Simulation summary

With DFT-PBEsol, we obtain for Co3Pd5 (space group #123) a mean atomic volume of 13.2 Å³/atom.
Calculations on TiMo (space group #12) with DFT-HSE06 yield a mean atomic volume of 15.8 Å³/atom.
With DFT-HSE06, we obtain for Nb3BC3 (space group #44) a mean atomic volume of 10.4 Å³/atom.
Calculations on In3Al4AsBi6 (space group R3m) (-0.8% uniaxial strain along [0001]) with GAM yield a mean atomic volume of 36.8 Å³/atom.
Calculations on Ga4Al3As7 (space group #146) with SOGGA yield a mean atomic volume of 22.6 Å³/atom.
Calculations on MgTiFe4 (space group #216) with DFT (LDA) yield a mean atomic volume of 11.9 Å³/atom.
Calculations on Ti2FeCo9 (space group #123) with EAM (force field) yield a mean atomic volume of 12.2 Å³/atom.
Calculations on Ca2SnO4 (space group #55) (+2% biaxial strain in the (100) plane) with DFT-PBEsol yield a mean atomic volume of 13.3 Å³/atom. Experiment gives unstrained Ca2SnO4 (Pbam) a volume of 13.02 Å³/atom (diffraction).
Calculations on ordered W0.75Mo0.25S2 (space group #44) (at 4 GPa) with r2SCAN+D3(BJ) yield a mean atomic volume of 16.9 Å³/atom.
Calculations on Pb3Se4 (space group #12) with DFT-PBEsol yield a mean atomic volume of 29.4 Å³/atom.
Calculations on NbRu2Zn (space group Fm-3m) with DFT-PBEsol yield a mean atomic volume of 14.3 Å³/atom.
With DFT-HSE06, we obtain for CoPd5Si3 (space group #119) a mean atomic volume of 14.5 Å³/atom.